First-principles data

1. (NO2)W2F13 (P-1): r²SCAN+rVV10 calculated band gap 4.3 eV
2. Sn17Te7S24Cl20 (P1): r²SCAN+rVV10 volume 28 Å³/atom
3. IrPTe (P213): r2SCAN meta-GGA density 10.45 g/cm³, energy above competing phases 7 meV/atom, cohesive energy 4.84 eV/atom
4. Zr3GeO8 (I-42m): r2SCAN meta-GGA shear modulus 64 GPa, Young's modulus 175 GPa
5. Ba2GaO2N (C2/c): r2SCAN meta-GGA magnetic moment 0.0 μB/atom
6. chalcopyrite magnesium silicon arsenide: HSE06 hybrid DFT calculated band gap 1.8 eV [observed: band gap 1.83 eV]
7. InAl3SbAs3 (R3m): r2SCAN meta-GGA density 4.38 g/cm³, energy above competing phases 78 meV/atom, cohesive energy 3.49 eV/atom
8. LiHgTiNbO6(012) surface (Pc): r2SCAN meta-GGA surface energy 0.9 J/m2
9. RhPt2 (P-3m1): r²SCAN+D3 volume 15 Å³/atom
10. CdAl2SiN4 (Pmn21): r²SCAN+rVV10 shear modulus 113 GPa, Young's modulus 286 GPa
11. YbTe (Fm-3m): HSE06 hybrid DFT complexity factor of the holes in HSE06 1.7, hole mass in HSE06, in the lightest direction 1.20 mₑ, hole mass in HSE06, in the heaviest direction 1.20 mₑ, least vertical distance from the holes' band to the next, near its edge, in HSE06 0.00 eV, assured complexity factor of the holes in HSE06 1.7, assured density-of-states mass of the holes in HSE06 1.70 mₑ
12. CuZnAuSiTe4 (I-4), temperature: 300, bands: hse06, carriers: electrons, doping: 19: perturbation theory (r²SCAN) electronic permittivity, as AMSET was given it 12.4
13. Ga3W2Mo2Se11 (C2), gap: HSE06, wavelength: 1550, height: 310: MPB, on r²SCAN+rVV10 with the gap of HSE06 least pitch of two waveguides at 1550 nm 1025 nm
14. ErWB4 (Pbam): HSE06 hybrid DFT (remark: 4f levels left out) calculated band gap 0.0 eV
15. HfGeS3(001) surface (Pnma): r2SCAN meta-GGA surface energy 0.1 J/m2
16. NiV2O6 (nickel(II) metavanadate) (C2/m), gap: HSE06, wavelength: 193, period: 100, width: 30, height: 180: Meep, on r²SCAN+U with the gap of HSE06 wire-grid extinction ratio at 193 nm 52.0 dB, wire-grid transmittance at 193 nm 22 %
17. LiCaAsO4 (P31c): r2SCAN meta-GGA magnetic moment 0.0 μB/atom
18. Cs3TaNb2O6F6 (Pc): r²SCAN, of the electrons alone, at long wavelengths birefringence 0.304, refractive index 1.830
19. HfZrOs2 (Fm-3m): r2SCAN meta-GGA shear modulus 119 GPa, Young's modulus 305 GPa
20. W2CuGaAl4 (P-4m2): r2SCAN meta-GGA density 8.80 g/cm³, energy above competing phases 22 meV/atom, cohesive energy 4.79 eV/atom, states at Fermi level 0.10 per eV per atom
21. V3SiC (Cmcm), spin-orbit: if heavy: isotropic Eliashberg theory in r²SCAN superconducting temperature by isotropic Eliashberg theory 0.8 K
22. Ca2FeOsO6 (P21/c): r²SCAN+U calculated band gap 1.2 eV
23. magnetite (Fe3O4) (Fd-3m): DFT (PBEsol) phonon-limited resistivity at 300 K along the best direction 293.98 μΩ cm, mean spin polarisation of a current that phonons alone scatter -100 %, size of the mean spin polarisation of a current that phonons alone scatter 100 %, largest spin polarisation along any direction of a current that phonons alone scatter 100 %
24. ReB (P-6m2): r2SCAN meta-GGA width of the hyperbolic range of photon energy 0.00 eV, chroma C* 14, lightness L* 80, redness a* 0.00, yellowness b* 14, least plasma energy over polarisations 5.44 eV